DFT results

When InSc2N3 in I4/mmm, #139 ((001) biaxial strain, ε = +2.25%) is calculated with PBEsol, the calculated band gap is 0.5 eV. When Ag4S3O3 in P1, #1 ((100) biaxial strain, ε = +1%) is calculated with LDA (remark: doubtful: the gap is so narrow that the bands may be crossed or inverted), the calculated band gap is 0.1 eV. We ran PBEsol on Ta2Ti3Ge in R-3m and found that its calculated band gap is 0.0 eV. We ran HSE06 on SnRh3 in Pm-3m, #221 and found that its calculated band gap is 0.0 eV. When SnTa3 in Pm-3n, #223 is calculated with HSE06, the calculated band gap is 0.0 eV. Experimentally, SnTa3 (Pm-3n) has a band gap of 0 eV (A15, a metal, no gap). We ran SCAN+rVV10 on Cr2V in I4/mmm, #139 and found that its calculated band gap is 0.0 eV. When FeNbSb half-Heusler ((001) biaxial strain, ε = -3%) is calculated with M11, the calculated band gap is 5.7 eV. In experiments on unstrained FeNbSb (F-43m), the band gap is 0.41 eV (room-temperature FTIR reflectance). We ran LC-ωPBE on LiAg3S2 in R-3m, #166 and found that its calculated band gap is 7.6 eV. We ran HSE06 on HfMgP2 in R-3m, #166 and found that its calculated band gap is 0.0 eV. When SrPt3In2 in P6/mmm is calculated with HSE06, the calculated band gap is 0.0 eV. When AgMoHf2 in P4/mmm, #123 is calculated with HSE06, the calculated band gap is 0.0 eV. When Sr2BeAs2 in Cmc21 is calculated with HSEsol (remark: doubtful), the calculated band gap is 0.2 eV. We ran PBEsol on Cu3AuPt2 in P4/mmm, #123 and found that its calculated band gap is 0.0 eV. When Mg6SO3Se2 in P1 (at 3 GPa) is calculated with HSE06, the calculated band gap is 3.9 eV. When Tl2SrSb2 in R-3m, #166 is calculated with OFR2, the calculated band gap is 0.0 eV. We ran HSE06+D3(BJ) on SiP in P-3m1 (-1% biaxial strain in the (0001) plane) and found that its calculated band gap is 1.1 eV. As measured, unstrained SiP (Cmc21) has a band gap of 1.71 eV. When cubic FeSrO3 is calculated with PBEsol+DMFT, the calculated band gap is 0.0 eV. Experiment gives FeSrO3 (Pm-3m) a band gap of 0.0 eV (film, ellipsometry). When SnK2Br4 in C2/m, #12 is calculated with GW (G₀W₀@PBEsol), the calculated band gap is 3.8 eV. When hexagonal LiO in P63/mmc (+1.6% biaxial strain in the (0001) plane, other dimensions held) is calculated with HSE06, the calculated band gap is 4.3 eV. Measurements on unstrained LiO (P63/mmc) find an optical gap of 3.0 eV (powder, 295 K, UV/Vis diffuse reflectance). When Al4NiCuRh6 in I4/mmm, #139 (ε_biax = -2.25% in the (100) plane, all other strains zero) is calculated with HSE06, the calculated band gap is 0.0 eV. When Ca2AsI in R3m, #160 is calculated with r2SCAN0, the calculated band gap is 3.2 eV. When WLaO4 in Cmmm, #65 is calculated with HSE06 (remark: doubtful: a missing or small moment may come from starting with too little spin, or none), the calculated band gap is 0.0 eV. When Sn5Mg in P-62m, #189 (uniaxial strain ε = +0.75% along [0001]) is calculated with PBEsol, the calculated band gap is 0.0 eV. When ZnMgSe2 in P-4m2, #115 (at a pressure of 4 GPa) is calculated with HSE03, the calculated band gap is 2.9 eV.